First-principles data

LDA against the same mixture relaxed again run on Co2Hf3Si3 (Cmcm), compare: mixture finished: energy in LDA above the mixture of its competing phases = 9 meV per atom
r2SCAN+rVV10 run on RbHCl2(112) surface (I4/mcm) (remark: about 0.4 eV more on a face of like energy) finished: semilocal electron affinity = 0.84 eV, semilocal ionisation energy = 7.01 eV
DFT (r2SCAN) run on AlGa7Mg16P8N32(22-1) surface (Cm) finished: surface energy = 2.28 J/m2
DFT (r2SCAN) run on In2CaGeN4 (I-42m) finished: volume = 14.5 Å³/atom
DFT (r2SCAN) run on Ti8O (P-3m1) finished: shear modulus = 61 GPa, Young's modulus = 158 GPa
DFT (r2SCAN) run on RuO2 (Pa-3) finished: shear modulus = 159 GPa, Young's modulus = 399 GPa
the study of a defect (r2SCAN, against HSE06's band edges) run on SnHgCuAgSe4 (I-4), Co_i defect finished: defect's formation energy in mid-gap, under the growth that favours it = 0.65 eV, interstitial's formation energy in mid-gap, from its element = 0.38 eV
HSE06, as a correction to r2SCAN+rVV10 run on Sb8Se3S9(001) surface (P-1), atoms: as cut finished: ionisation energy by HSE06 = 5.57 eV, electron affinity by HSE06 = 3.95 eV
r2SCANh run on Ti5ZrMg4O16 (Cm) finished: calculated least direct gap = 4.19 eV, calculated band gap with spin-orbit coupling = 4.07 eV, density = 3.94 g/cm³, energy above competing phases = 83 meV/atom
DFT (r2SCAN) run on NbSiO4 (Pmmn) finished: formation energy = -2.82 eV/atom
r2SCAN+rVV10 run on AgGa5Se8 (Amm2) finished: formation energy = -0.63 eV/atom
DFT (r2SCAN) run on SrBa2TeO6 (Fm-3m) finished: density = 6.11 g/cm³, energy above competing phases = 8 meV/atom, cohesive energy = 5.07 eV/atom
DFT (r2SCAN) run on Pd7Ta(001) surface (I4/mmm) finished: adsorption energy of O by r2SCAN = 1.17 eV, adsorption energy of CO by r2SCAN = -2.03 eV, adsorption energy of O less that of CO by r2SCAN = 3.20 eV
hybrid DFT (HSE06) run on A-type Pr2O3 (P-3m1) (remark: 4f levels left out) finished: calculated least direct gap = 5.55 eV, calculated band gap with spin-orbit coupling = 5.18 eV; vs lab value: optical gap = 3.9 eV (at an unstated temperature, on a single crystal)
a hydrogen-like model (on r2SCAN's band mass) run on TaZrN3 (Pnma), substitutional vanadium on the Zr site (remark: a hydrogen-like estimate) finished: defect's donor level, below the conduction-band bottom = 0.03 eV, defect's deepest level, from the nearer band edge = 0.03 eV
r2SCAN+U run on CoTe2O5(001) surface (Pbcn), on: cation finished: adsorption energy of H2O on a metal or metalloid ion = -0.76 eV, adsorption energy of NH3 on a metal or metalloid ion = -0.75 eV, adsorption energy of H2O on a metal or metalloid ion less that of NH3 = 0.00 eV
DFT (r2SCAN) run on pyrochlore Hg2Cu2SF6 (remark: the magnetic order is undecided) finished: largest atomic moment = 0.77 μB, magnetisation = 0.15 T, size of the spin polarisation at Fermi level = 100 %, lead of parallel spins over the best other order = 6 meV per magnetic atom
DFT (r2SCAN) run on half-Heusler BiNiGd finished: shear modulus = 52 GPa, Young's modulus = 129 GPa
PET-OMAD, anharmonic (SCPH), on a structure that the potential relaxed and DFT didn't run on NiAs-type AlP (P63/mmc), temperature: 300 finished: lowest static frequency in the superlattice at 300 K by SCPH in a learned potential = 45 cm⁻¹, static frequency of the softest mode that doubles the cell at 300 K by SCPH in a learned potential = 97 cm⁻¹, anharmonicity σ, with zero-point motion, at 300 K by SCPH in a learned potential = 0.28, vibrational free energy at 300 K by SCPH in a learned potential = 12.2 meV per atom, temperature from which it is stable by SCPH in a learned potential = 0.0 K, anharmonicity σ, without zero-point motion, at 300 K by SCPH in a learned potential = 0.27
hybrid DFT (HSE06) run on Ta16Al7AsO48 (Fmmm) finished: calculated band gap = 0.87 eV
DD-RSH-CAM with spin-orbit coupling run on ZnCa4O5 (R-3m) finished: calculated band gap = 6.38 eV
hybrid DFT (HSE06) run on In3AgP2Te2 (P-4m2) finished: calculated band gap = 0.68 eV
DFT (r2SCAN) run on ReMoTa2 (Fm-3m) finished: formation energy = -0.39 eV/atom
RPBE run on Sc2Ti3Si4 (P21/c), (001) surface finished: adsorption energy of CO by RPBE = -2.64 eV